We ran PBE on NaI [Pm-3m] and found that its m$_{e}$* is 0.25 mₑ. We ran optB88-vdW on Hf3ZrO8 [Amm2] (remark: doubtful) and found that its hole eff. mass (directional harmonic avg.) is 1.247 mₑ. When tetragonal ordered CuGa$_{0.5}$Al$_{0.5}$Se$_{2}$ [I$\bar{4}$, #82] (ε_[100] = +1.5%, uniaxial) is calculated with PBEsol, the average volume per atom is 21.5 Å³/atom. When trigonal HfMoS$_{2}$Te$_{2}$ [P3m1, #156] ((0001) in-plane biaxial strain of -1.6%) is calculated with PBEsol, the calculated E$_{g}$ is 0.00 eV. When alpha-cristobalite silica is calculated with HSE06, the calculated min. direct gap is 7.337 eV. As measured, SiO2 (P42/mnm) has an optical gap of 8.75 eV (single crystal, 290 K, optical absorption threshold). We ran PBEsol on trigonal Cu$_{2}$ZrP$_{2}$ [P$\bar{3}$m1, #164] (ε_[0001] = +2.4%, uniaxial) (remark: doubtful) and found that its strain averaged over the two transverse directions is -0.689 %. We ran PBEsol on C15 ZrZn2 [Fd-3m] and found that its calculated density is 7.650 g/cm3, its mean NN distance is 2.721 angstrom, its unit-cell edge length a is 7.278 angstrom and its mean distance d$_{avg}$ of the 6 nearest atoms from the Zn site is 2.573 angstrom. As measured, it has a density of 7.16 g/cm³ (cubic) and a = 7.396 Å (C15 Cu2Mg type). We ran PBE on CdGe2SiTe5 [P3m1] and found that its DOS within ~0.2 eV of E$_{F}$ is 0.594 states/eV per atom. When tetragonal Au$_{5}$FBr$_{4}$ [I4/mmm, #139] is calculated with PBE, the DOS within ~0.2 eV of E$_{F}$ is 0.250 states/eV per atom. When calcium oxide (CaO) is calculated with PBEsol, the average volume per atom is 13.7 Å³/atom. Measurements on it find a volume of 13.97 Å³/atom (293 K, diffraction). When tetragonal VMoZn$_{6}$ [P4/mmm, #123] ((100) in-plane biaxial strain of +1.6%) is calculated with PBEsol, the average volume per atom is 13.7 Å³/atom. When Mn2PtPd [Pmmm] (+3.6% uniaxial strain along [100]) is calculated with LDA, the maximum atom-resolved spin moment is 3.445 μ_B. When unstrained Mn2PtPd (alloy, P4/mmm) is measured, the ordered moment is 4.09 μB (for Mn, 296 K, neutron powder diffraction). When wurtzite gallium antimonide [P6$_{3}$mc, #186] ((0001) in-plane biaxial strain of -1%) is calculated with r2SCAN (remark: without LO-TO splitting), the highest phonon wavenumber at q = 0 (without LO–TO splitting) is 231 cm-1. Experimentally, unstrained GaSb (zinc blende, F-43m) has a highest zone-centre phonon of 225.6 cm⁻¹ (Raman scattering). We ran PBE0@PBE on monoclinic InGaAlP$_{3}$ [Cm, #8] ((100) in-plane biaxial strain of -1.6%) and found that its calculated min. direct gap is 2.842 eV. When rhombohedral SnPbSi$_{6}$ [R3m, #160] is calculated with MACE-MPA-0 (machine-learned potential), the Voigt–Reuss–Hill shear modulus is 23.54 GPa, the Hill-averaged Young's modulus is 62.52 GPa, the elastic tensor component C$_{11}$ is 99.48 GPa, the elastic tensor component C$_{12}$ is 53.79 GPa, the elastic tensor component C$_{13}$ is 36.82 GPa and the elastic tensor component C$_{33}$ is 93.33 GPa. We ran PBE+D3(BJ) on hexagonal Ag$_{4}$C$_{2}$N$_{3}$F$_{3}$ [P$\bar{6}$2m, #189] (remark: doubtful) and found that its average volume per atom is 15.3 Å³/atom. When monoclinic MgCd$_{5}$S$_{3}$Te$_{3}$ [Pm, #6] is calculated with PBE, the shortest Mg–neighbor distance in the first coordination shell is 2.486 angstrom and the distance from Mg to its farthest first-shell neighbor is 2.863 angstrom. We ran PBEsol on CdAs2O6 [P-31m] (+1.5% biaxial strain in the (0001) plane) and found that its energy relative to the unstrained structure is 5.797 meV/atom and its average in-plane stress (tensile positive) is 5.752 GPa. We ran PBEsol on CdCoO2 [Pmc21] (spins ferromagnetic) (remark: doubtful) and found that its lattice parameter b is 5.775 angstrom. We ran PBEsol on MgCdZn2O4 [P3m1] (P3m1 order with 30% unlike pairs) and found that its formation energy per atom is -1.64 eV/atom. We ran PBE+D3(BJ) on rhombohedral PbZnSiS$_{4}$ [R3m, #160] (at 3 gigapascals) and found that its calculated E$_{g}$ is 0.00 eV. We ran LDA on rhombohedral AgBiSe2 [R-3m] and found that its average volume per atom is 23.3 Å³/atom. As measured, it has a volume of 24.77 Å³/atom (diffraction). We ran PBEsol+D3(BJ) on SnGeO4 [Cmmm] (-2% biaxial strain in the (001) plane) and found that its average volume per atom is 10.7 Å³/atom. We ran PBEsol on trigonal Au$_{4}$CuAgSn$_{6}$ [P3m1, #156] (ε_[0001] = +1.5%, uniaxial) and found that its unit-cell edge length a is 4.280 angstrom, its c lattice constant is 16.56 angstrom, its calculated density is 10.56 g/cm3, its mean NN distance is 2.762 angstrom, its shortest Au–neighbor distance in the first coordination shell is 2.610 angstrom and its distance from Au to its farthest first-shell neighbor is 2.857 angstrom.